First-principles data

Mn3Al2Si3O12 garnet
functional: SCAN
spin magnetic moment μ_S on the manganese atom: 4.32 Bohr magnetons

LuFe2O4 (R-3m)
functional: optB86b-vdW
remark: in its own antiferromagnetic order
net spin moment: 0.0 μ_B/atom
experimental value: net moment = 0.414 μB/atom (a saturated moment, from the magnetisation)